| Formula | Space group | Case | Method | Result | lab value |
|---|---|---|---|---|---|
| wolframite-type InNbO4 | - | - | r2SCAN | volume 12.1 Å^3/atom | volume = 11.96 Å³/atom (diffraction) |
| ordered Cd0.5Zn0.5PbO2 | Imm2 | - | PBEsol | conduction-band effective mass 0.27 m₀ | - |
| ordered In0.2Ga0.8N | Cm | at 6 GPa | r²SCAN+rVV10 | directional harmonic mean hole mass ⟨1/mh*⟩⁻¹ 0.376 m₀ | - |
| hcp Fe | - | +1% uniaxial strain along [1-100] | TM | density of states N(E) averaged over approximately EF ± 0.2 eV 1.209 states/eV per atom; avg. Fermi velocity vF 3.565 10⁵ m/s; E(ε) − E(0) 1.618 meV per atom; σ (uniaxial, tension positive) 5.102 GPa | - |